Computed values

Crystal & Space group & System & Functional & V/N [Å3/atom] & experimental value \\
\hline
Na$_2$NiTe$_2$ & C2/m, no. 12 & - & r²SCAN+rVV10 & 26.3 & - \\
YCoI$_4$F & P-42c, no. 112 & - & r²SCAN+U & 40.7 & - \\
YRhBi & Pnma, no. 62 & - & r²SCAN & 22.4 & - \\
BaCoO$_2$ & Imma, no. 74 & - & r²SCAN & 16.3 & BaCoO2 (P3121): volume 16.62 Å³/atom (diffraction) \\
Sc$_3$BN & Cmcm, no. 63 & - & r²SCAN & 14.7 & - \\
KHF2 & Fmm2 & - & r²SCAN & 13.5 & KHF2 (I4/mcm): volume 13.68 Å³/atom (diffraction) \\
hafnium disulphide & P-3m1, no. 164 & - & PBE & 26.4 & - \\
ZrNCl & R-3m & - & r²SCAN+rVV10 & 17.3 & volume 17.29 Å³/atom (diffraction) \\
nickel monosilicide & I4/mcm, no. 140 & NSP calculation & r²SCAN & 16.0 & NiSi (Pnma): volume 12.10 Å³/atom (diffraction) \\
HgAuI$_3$ & Cc, no. 9 & - & r²SCAN+rVV10 & 38.0 & - \\
OsAc6I10 & P-1, #2 & - & r²SCAN+rVV10 & 45.3 & - \\
BiSbS$_2$F$_2$ & Cmc2$_1$, no. 36 & - & r²SCAN & 21.7 & - \\
PbPo & Fm-3m & - & r²SCAN+rVV10 & 36.2 & volume 35.77 Å³/atom (diffraction) \\
Sr$_2$Rh$_2$Sn & Fdd2, no. 43 & - & r²SCAN & 25.1 & - \\
Al$_2$HfS$_4$ & P-3m1, no. 164 & - & r²SCAN+rVV10 & 22.1 & - \\
Rb5AuSn4 & Cc & - & r²SCAN & 47.0 & - \\
Ag3K2RbSb2 & R-3m, #166 & - & HSE06 & 32.8 & - \\
ZrVF$_6$ & P-31m, no. 162 & - & r²SCAN+U & 15.5 & ZrVF6 (Fm-3m): volume 16.74 Å³/atom (diffraction) \\
K$_4$HgO$_2$F$_2$ & I4/mmm, no. 139 & - & r²SCANh & 20.0 & - \\
Na5InS4 & I222 & - & r²SCAN & 24.9 & - \\
AgInI$_2$ & I4/mcm, no. 140 & - & rev-vdW-DF2 & 32.9 & - \\
Ba$_2$Ni$_2$O$_5$ & I4$_1$/amd, no. 141 & - & r²SCAN & 15.2 & - \\
ScCuGe & R3m & no spin & r²SCAN & 16.6 & - \\
LiY4MgCo4 & P4/mbm & - & r²SCAN & 20.8 & - \\
La2Os2I & P63/mmc & - & r²SCAN+rVV10 & 28.6 & - \\
PbMnFe$_4$O$_8$ & P31m, no. 157 & - & r²SCAN+U & 12.9 & - \\
disodium tellurite & P-3, no. 147 & - & r²SCAN & 15.1 & Na2TeO3 (P21/c): volume 14.67 Å³/atom (diffraction) \\
half-Heusler MgAgAs & - & - & HSEsol & 19.6 & volume 20.25 Å³/atom (diffraction) \\
V$_2$BO$_4$ & Fd-3m, no. 227 & - & PBE & 8.3 & - \\
SnO & Pca21 & - & r²SCAN+rVV10 & 19.0 & SnO (P4/nmm): volume 17.48 Å³/atom (diffraction) \\
UPdGa & P-62m, no. 189 & - & PBE & 19.5 & - \\
BaFeIO6 & P312 & - & r²SCAN & 15.2 & - \\